Simulation summary

formula & symmetry & case & functional & remark & highest-frequency Γ mode without LO–TO splitting [cm⁻¹] & measured \\
\hline
monoclinic YIn2Te2S2 & Cm & on the lattice of ScIn2Te2S2 & DFT-r2SCAN & without LO-TO splitting & 246 & - \\
BaZn2PtAu & I4mm & - & DFT-PBEsol & without LO-TO splitting & 169 & - \\
orthorhombic SO2 (sulfur dioxide) & P2_12_12_1 & at 8 GPa & DFT (LDA) & without LO-TO splitting & 1200 & SO2 (Aea2) at ambient pressure: highest zone-centre phonon = 1322 cm⁻¹ (infrared absorption) \\
orthorhombic In3GaP2As2 & Amm2 & - & DFT-r2SCAN & without LO-TO splitting & 328 & - \\
Cd2HgZnS4 & P-4m2 & - & PET-OMAD-S (machine-learned potential) & without LO-TO splitting & 295 & - \\
tetragonal Ta2Ag & P4/nmm & - & EAM (force field) & doubtful: it relaxed to a cell whose proportions differ from the given one's by over 8%; without LO-TO splitting & 153 & - \\
tetragonal LaPdMnGe2 & I-4m2 & -1% biaxial strain in the (110) plane & SevenNet-0 (machine-learned potential) & without LO-TO splitting & 186 & - \\
rhombohedral Sc4PdNi2Cu & R-3m & -0.5% biaxial strain in the (10-10) plane & DFT-r2SCAN & without LO-TO splitting & 261 & - \\
tetragonal NaBe4As3 & P4/mmm & - & MACE-MPA-0+D3(BJ) (machine-learned potential) & without LO-TO splitting & 518 & - \\
tetragonal Al5As4Sb & I-4m2 & - & DFT-r2SCAN & without LO-TO splitting & 384 & - \\
triclinic NbS2F2 & P-1 & - & HSE06+D3(BJ) & without LO-TO splitting & 615 & - \\
trigonal Al3PBi2 & P3m1 & - & DFT-r2SCAN & without LO-TO splitting & 412 & - \\
orthorhombic RbO2Cl & Cmcm & +1% biaxial strain in the (001) plane & DFT (LDA) & without LO-TO splitting & 809 & - \\
NaHg2GaTe4 & I-42m & on the lattice of AgHg2GaTe4 & DFT-PBEsol & without LO-TO splitting & 220 & - \\
hexagonal Ti4ZnInO2 & P-6m2 & -2.4% biaxial strain in the (10-10) plane & PET-OMAD-S (machine-learned potential) & without LO-TO splitting & 535 & - \\
orthorhombic Mg2Zn2S3Te & Amm2 & -2.4% uniaxial strain along [010] & DFT-r2SCAN & without LO-TO splitting & 393 & - \\
rhombohedral LiInS2 (lithium thioindate) & R3m & - & DFT-r2SCAN & without LO-TO splitting & 407 & LiInS2 (Pna21): highest zone-centre phonon = 400.4 cm⁻¹ (single crystal, polarized infrared reflectivity fit) \\
trigonal LiIrTe2 & P-3m1 & +4.5% shear strain between [11-20] and [1-100] & DFT-PBEsol & without LO-TO splitting & 308 & - \\
NaRa2O6Br & Fm-3m & -1.5% biaxial strain in the (001) plane & N12-SX & without LO-TO splitting & 677 & - \\
orthorhombic Zr2VN3 & Immm & - & DFT-PBEsol & without LO-TO splitting & 570 & - \\
Ag2HgSiSe4 & I-42m & +6.75% shear strain between [110] and [001] & DFT-PBEsol & without LO-TO splitting & 397 & - \\
MgZn3S2Te2 & R3m & - & PET-OMAD-S (machine-learned potential) & without LO-TO splitting & 341 & - \\
hexagonal YZn2Al3 & P6/mmm & - & DFT-PBEsol & without LO-TO splitting & 413 & - \\
tetragonal HfCrN & P4/nmm & - & PET-OMat-S (machine-learned potential) & without LO-TO splitting & 525 & - \\
hexagonal Ti3Mo3Ge2Si & P-62m & - & DFT-r2SCAN & without LO-TO splitting & 450 & - \\
tetragonal Hg4SSeTe2 & I-42m & +2.4% uniaxial strain along [110], other dimensions held & DFT-r2SCAN & without LO-TO splitting & 218 & - \\
trigonal Mg2SnO4 (magnesium orthostannate) & P-3m1 & - & DFT-r2SCAN & without LO-TO splitting & 741 & - \\
trigonal CsCdTlCl6 & P312 & -0.75% biaxial strain in the (0001) plane & DFT-r2SCAN & without LO-TO splitting & 248 & - \\
rhombohedral Ca2BiSbO6 & R-3 & on the lattice of Ba2BiSbO6 & DFT-r2SCAN & without LO-TO splitting & 580 & - \\
orthorhombic Al4N2AsSb & Pmm2 & - & DFT-r2SCAN & without LO-TO splitting & 632 & - \\
rhombohedral Ta4Cr & R-3m & - & DFT-PBEsol & without LO-TO splitting & 218 & - \\
orthorhombic Ag2PbSeTe2 & Cmc2_1 & - & DFT-r2SCAN & without LO-TO splitting & 157 & - \\